DFT results

Task: estimate the r2SCAN meta-GGA result for Bi2 O6 S1 in C2/c.
Answer: unit-cell parameter a 14.24 Å, unit-cell parameter b 4.223 Å and c lattice constant 8.187 Å

In experiments on Ba1 Pt1 (P63/mmc), the volume is 30.01 Å³/atom (293 K, diffraction).
Task: estimate the SCAN result for Ba1 Pt1 in P63/mmc.
Answer: volume 30.3 Å3/atom

Task: estimate the DFT (PBEsol) result for the (0001) face of Ge4 Ti6 Zr1 in R-3m (7.0 Å film).
Answer: D(E) averaged from about 0.2 eV below to about 0.2 eV above EF 1.329 states/eV per atom

Q: What does r2SCAN meta-GGA give for the neutral Cl vacancy (site 2 of 2) in Au1 Cl3 Fr4 in Cmmm (32-atom cell)?
A: The mean outward relaxation of the nearest neighbours around the defect is 0.078 Å and the maximum host-atom displacement Δr_max is 0.083 Å.

Task: estimate the r2SCAN+rVV10 result for Mn substituting for Cu in delafossite CuGaO2 in R-3m (25% Mn).
Answer: total spin magnetic moment of the cell 4.032 μ_B and largest local magnetic moment (spin contribution) 3.587 μ_B

Q: What does rVV10 give for Se on the S site (site 1 of 2) in SnS (tin(II) sulfide) in P4/m (1 in 16)?
A: The unit-cell parameter a is 10.85 Å, the c lattice constant is 3.944 Å, the mean distance between the dopant and its 3 nearest neighbours is 2.864 Å and the per-atom volume change ΔV/V0 is 0.513 %.

In the lab, bulk BaZrO3 (cubic perovskite, Pm-3m) shows a smallest direct gap of 4.89 eV (UV-visible transmittance).
Q: What does HSEsol give for the (10-10) surface of BaZrO3 in R-3c (5.1 Å film)?
A: The computed min. direct gap is 4.286 eV.

Q: What does r2SCAN meta-GGA give for the (001) face of Ag8 Cu1 in P-1 (6.1 Å film)?
A: The average nearest-neighbor distance is 2.735 Å, the vertical distance between the film's topmost and bottommost nuclei is 5.056 Å and the shortest nearest-neighbor distance is 2.663 Å.

Task: estimate the DFT (PBEsol) result for the (0001) face of Fe2 Ni7 in P-31m (18.1 Å film).
Answer: D(E) averaged from about 0.2 eV below to about 0.2 eV above EF 1.031 states/eV per atom, electron spin polarization in an energy window around EF -67.36 % and largest local magnetic moment (spin contribution) 2.641 μ_B

Q: What does HSE06 hybrid DFT give for the (110) face of zircon-type holmium vanadate (10.0 Å film)?
A: The CBM depth below vacuum is 4.41 eV.

Task: estimate the r2SCAN meta-GGA result for a substitutional Au atom in Ru (ruthenium metal) (1 in 36).
Answer: D(E) averaged from about 0.4 eV below to about 0.4 eV above EF 0.768 states/eV per atom

Task: estimate the BEEF-vdW result for the (100) face of Co1 Ge1 V1 in Pnma (6.0 Å film) (remark: doubtful: it includes the strain energy of another functional's geometry).
Answer: surface energy γ 1.98 J/m²

Task: estimate the DFT (PBEsol) result for Ag3 S6 Sc2 Y1 in P31m.
Answer: conduction-band effective mass 0.70 m₀

Q: What does r2SCAN meta-GGA give for a (100)-oriented film of PtSi (platinum monosilicide) (about 8 Å thick, with Al for the outermost Si)?
A: The electron work function is 4.37 eV.

When In2O3 (Ia-3) is measured, the ionisation energy is 8.15 eV.
Q: What does DFT-LDA give for the (001) face of In2O3 (indium sesquioxide) in C2/m (13.2 Å film)?
A: The IP is 6.75 eV.

Q: What does r2SCAN meta-GGA give for Bi2 Sb2 Sc5 Te1 in C2/m?
A: The D(E) averaged from about 0.4 eV below to about 0.4 eV above EF is 0.328 states/eV per atom and the mixing energy relative to Sc5Bi4Te and Sc5Sb4Te in the I4/m structure is 0.907 meV/atom.